Computed values

VCrFeSi(110) slab (F-43m), 6.0 Å thin film
functional: r2SCAN
remark: doubtful
work function: 4.50 eV

ZrPtSi (P6_3mc), iron incorporated on the platinum sublattice, 1 out of 12
functional: r2SCAN
density of states within about 0.4 eV of the Fermi level: 0.270 states/eV per atom

zinc diphosphide (ZnP2) (Pna2_1)
functional: HSE06
volume: 20.0 Å³ per atom
measured: ZnP2 (P41212): volume = 19.99 Å³/atom (diffraction)

AgCu8In3 (Cm), neutral copper vacancy (site 2 of 4), 36-atom supercell, elemental reference states
functional: MS0
remark: doubtful: it includes the strain energy of another functional's geometry
defect formation energy: 0.96 eV

MgLa2HfO6 (R-3), (11-20) surface, 8.6 Å film
functional: HISS
electron affinity: 1.53 eV

Pt2AgGa (P4/mmm), neutral platinum self-interstitial, 32-atom supercell
functional: SG4
density of states within about 0.4 eV of the Fermi level: 0.290 states/eV per atom

LiSrZnF6 (P312)
functional: PET-MAD-S 1.6 (machine-learned potential)
shear modulus (Hill average): 25.90 GPa
Young's modulus (Hill average): 67.49 GPa
elastic constant C11: 88.57 GPa
elastic constant C12: 40.69 GPa
elastic constant C13: 40.76 GPa
elastic constant C33: 91.96 GPa

Bi2MoO6 (P42/mnm), Ti substituting for Bi, 1 in 8
functional: LDA
remark: doubtful: the moment doesn't fit the electron count, so bands are partly filled on this k-mesh
theoretical widest gap near the Fermi level: 1.046 eV
theoretical gap between filled and empty levels: 0.000 eV
measured: undoped Bi2MoO6 (Pca21): band gap = 2.7 eV (direct, approximate)

NaMg2AlS4(100) slab (I-42m), 12.0 Å thin film
functional: r2SCAN+rVV10
surface energy: 0.89 J/m²

Hf2NbTe6 (C2/m), atomically thin sheet, 2-layer-thick film
functional: rVV10
work function: 4.81 eV

La2AuSb4 (P-4m2), tin incorporated on the antimony sublattice (site 2 of 3), 6.25% Sn substitution
functional: PBEsol
density of states within about 0.4 eV of the Fermi level: 0.468 states/eV per atom

Ru2Pt3(10-11) slab (R-3m), 4.7 Å thin film
functional: v2-sregTM
density of states within about 0.2 eV of the Fermi level: 1.524 states/eV per atom